Computed values

Formula, Space group, System, Functional, Remark, Result, observed
CoPt, Pm-3m, -, PW91, -, mean density of states in a window of roughly ±0.2 eV centred on EF 1.774 states/eV per atom; mean Fermi speed 2.254 10⁵ m/s; spin polarisation near the Fermi level -85.01 %; largest atomic spin magnetic moment 1.920 Bohr magnetons, "CoPt (CuAuI type, P4/mmm): ordered moment 1.6 μB (for Co, ordered)"
trigonal InGa2P3 (indium gallium phosphide), P3m1, -, DFT-LDA, -, theoretical lowest direct band-gap energy E_dir 0.516 eV, -
trigonal YScAlN3 (yttrium scandium aluminum nitride), P3m1, under biaxial strain of +1% in the (0001) plane, r²SCAN0, -, theoretical E_gap 2.35 eV, -
HfTaSi2O8, C2/m, -2.25% biaxial strain in the (100) plane, PBE+D3(BJ), doubtful, mean density of states in a window of roughly ±0.4 eV centred on EF 0.079 states/eV per atom, -
tetragonal Sr2ZrTiO6 (strontium zirconium titanium oxide), P4/mbm, -, LAK, doubtful, me* 0.76 m_e, -
cubic ScTe (scandium telluride), Fm-3m, -, LDA+SOC, -, mean density of states in a window of roughly ±0.2 eV centred on EF 0.698 states/eV per atom; mean Fermi speed 5.827 10⁵ m/s, -
GaZnInO4, R3m, -, r2SCAN meta-GGA, -, lowest zone-centre optic mode frequency (negative when imaginary) 90.05 1/cm, -
tetragonal Eu2Al2GeS7, P-421m, -, PBE+U, -, largest atomic spin magnetic moment 6.730 Bohr magnetons, -
orthorhombic Sc3Al2N5 (scandium aluminum nitride), Immm, under biaxial strain of -0.5% in the (001) plane, DFT (PBEsol), -, cell parameter a 3.030 Å; length of lattice vector b 4.365 Å; c-axis lattice parameter 15.26 Å; calculated density 4.260 g/cm3; average nearest-neighbour interatomic distance 2.117 Å; minimum first-shell distance around N 2.077 Å, -
rhombohedral Lu-Ir-Au-Ag compound Lu4IrAuAg2, R-3m, -3.6% [0001] uniaxial strain, MACE-MPA-0 (machine-learned potential), -, energy difference ΔE with respect to the unstrained lattice 10.36 meV/atom; uniaxial tensile stress (negative in compression) -4.466 GPa, -
c-Si, -, -, DFT (PBE), -, K0 87 GPa, bulk modulus 98 GPa (diamond)
orthorhombic InGa2Sb2As, Imm2, -, r2SCAN meta-GGA, doubtful: the gap is so narrow that the bands may be inverted, direction-averaged hole mass mh (harmonic mean) 0.046 m_e, -
tetragonal GaAl2As3 (gallium aluminum arsenide), I-4m2, lattice parameters set to GaAl2P3 values, PET-OMat-S (machine-learned potential), -, K0 108 GPa, -
trigonal CdGeN2, P3m1, under biaxial strain of +3% in the (10-10) plane, MACE-MPA-0 (machine-learned potential), -, energy difference ΔE with respect to the unstrained lattice 17.14 meV/atom; mean in-plane normal stress in the tension-positive convention 6.454 GPa, -
orthorhombic Ca2OCl2, Cmmm, -, r2SCAN meta-GGA, -, calculated density 2.666 g/cm3; average nearest-neighbour interatomic distance 2.559 Å; cell parameter a 5.103 Å; length of lattice vector b 12.37 Å; c-axis lattice parameter 3.298 Å; Ca-site bond length averaged over the 2 nearest neighbours 2.264 Å, -
hexagonal GaAlNAs, P-6m2, -, DFT (PBE), doubtful, mean density of states in a window of roughly ±0.2 eV centred on EF 0.050 states/eV per atom, -
Cd2WMoO8, P2, -2.4% uniaxial strain along [001], HSE06 hybrid DFT, -, theoretical lowest direct band-gap energy E_dir 4.019 eV, -
hexagonal BiI (bismuth iodide), P63/mmc, -, SCAN, doubtful: it includes the strain energy of another functional's geometry, formation energy from the elements 0.42 eV atom⁻¹, "BiI (C2/m): formation enthalpy -13.33 kcal/mol, or -0.289 eV/atom (298 K)"
tetragonal HfO2, -, under biaxial strain of -2% in the (110) plane, WC, -, V/N 10.6 Å^3/atom, unstrained HfO2 (P21/c): volume 11.53 Å³/atom (diffraction)
cubic CrSi2 (chromium silicide), Fm-3m, -, PW91, -, mean density of states in a window of roughly ±0.2 eV centred on EF 0.869 states/eV per atom; mean Fermi speed 4.004 10⁵ m/s; spin polarisation near the Fermi level -11.39 %; largest atomic spin magnetic moment 2.327 Bohr magnetons; energy relative to the P6222 phase 528.1 meV/atom, -
rhombohedral Pt-Cu compound PtCu6, R-3m, -, PET-OMat-S (machine-learned potential), -, lowest zone-centre optic mode frequency (negative when imaginary) 41.24 1/cm, -
MoSe2, -, sheet, MS2, -, ionization potential 5.48 eV, -
monoclinic Pb2ZnO3 (lead zinc oxide), C2/m, -, DFT (PBEsol), -, formation energy from the elements -1.14 eV atom⁻¹, -
hexagonal InGaTe2 (indium gallium telluride), P-6m2, -, PBE+D3(BJ), -, c33 32.91 GPa; c44 10.89 GPa, -